Task: estimate the HSE03+SOC result for Sc2GeTe4(001) [P-1, No. 2] (thickness t = 6.4 Å).
Answer: calculated bandgap 0.00 eV

Q: What does HSE06 give for W2Si(010) [Fddd, No. 70] (thickness t = 8.4 Å)?
A: The calculated bandgap is 0.00 eV.

Task: estimate the HSE06 result for LaYIrGa [Amm2, No. 38].
Answer: calculated bandgap 0.00 eV

Task: estimate the HSE06 result for the (10-10) surface of Y3CuGa2Al3 [P-62m] (6.0 Å film).
Answer: calculated bandgap 0.00 eV

Task: estimate the PBEsol+D3 result for Cd3HgSe3S [Amm2] (remark: doubtful: the gap is so narrow that the bands may be crossed or inverted).
Answer: calculated bandgap 0.09 eV

Task: estimate the HSE06 result for the (001) surface of MgBi2O6 [P42/mnm] (19.6 Å film).
Answer: calculated bandgap 1.52 eV
Experiment gives bulk MgBi2O6 (trirutile, P42/mnm) a band gap of 1.61 eV.

Task: estimate the PBEsol+DMFT result for MgZr3Ru2 [P4/mmm, No. 123].
Answer: calculated bandgap 0.00 eV

Task: estimate the LDA result for Pt6Al7InSi [P1, No. 1].
Answer: calculated bandgap 0.00 eV

Q: What does GW (G₀W₀@r2SCAN) give for InGa2Sc3N6 [Amm2, No. 38]?
A: The calculated bandgap is 1.23 eV.

Q: What does r2SCAN give for Ta2WO6(001) [P4_2/mnm, No. 136] (thickness t = 8.5 Å)?
A: The calculated bandgap is 0.00 eV.

Task: estimate the MS0 result for Sr8SiGe3O16 [P1].
Answer: calculated bandgap 4.53 eV

Task: estimate the HSE06 result for RuGa2(001) [Fddd, No. 70] (thickness t = 10.8 Å).
Answer: calculated bandgap 0.00 eV
Measurements on bulk RuGa2 (Fddd) find a band gap of 0.36 eV (polycrystal, 95% dense, Arrhenius fit of resistivity above 500 K).

Task: estimate the HSE06 result for MnFe5Al6(010) [Cmmm, No. 65] (thickness t = 6.1 Å).
Answer: calculated bandgap 0.00 eV

Q: What does HSE06 give for MgYScPd3 [I4/mmm, No. 139]?
A: The calculated bandgap is 0.00 eV.

Q: What does PBEsol give for silica [P2_12_12_1, No. 19]?
A: The calculated bandgap is 5.55 eV.
When SiO2 (phase not stated) is measured, the band gap is 8.8 eV.

Task: estimate the HISS+SOC result for the (100) surface of HfNiGe2 [P4/nmm] (5.7 Å film).
Answer: calculated bandgap 0.00 eV

Q: What does HSE12s give for Sc5SiSe2S2 [C2/m, No. 12]?
A: The calculated bandgap is 0.00 eV.

Task: estimate the MS0 result for orthorhombic ruthenium diboride(110) (thickness t = 9.7 Å).
Answer: calculated bandgap 0.00 eV
Experimentally, bulk RuB2 (orthorhombic layered, puckered boron honeycomb, Pmmn) has a band gap of 0 eV (metallic, no gap).

Q: What does HISS give for Ti2TaGe6 [C222]?
A: The calculated bandgap is 0.00 eV.

Task: estimate the WC result for the (110) surface of Mg4La2AuAg [Amm2] (4.0 Å film).
Answer: calculated bandgap 0.00 eV

Q: What does HISS give for Co3Pd(0001) [P6_3/mmc, No. 194] (thickness t = 8.2 Å)?
A: The calculated bandgap is 0.00 eV.

Q: What does r2SCAN give for ilmenite-type calcium stannate(10-11) (thickness t = 13.6 Å)?
A: The calculated bandgap is 2.72 eV.
In experiments on bulk CaSnO3 (R-3), the band gap is 4.4 eV (powder, optical absorption).

Task: estimate the PBEsol result for CoPt(11-20) [R3m, No. 160] (thickness t = 5.3 Å).
Answer: calculated bandgap 0.00 eV
As measured, bulk CoPt (P4/mmm) has a band gap of 0 eV (metallic, no gap).

Q: What does PBEsol give for Ca2LaZn2Ga2(11-20) [R-3m, No. 166] (thickness t = 4.4 Å)?
A: The calculated bandgap is 0.00 eV.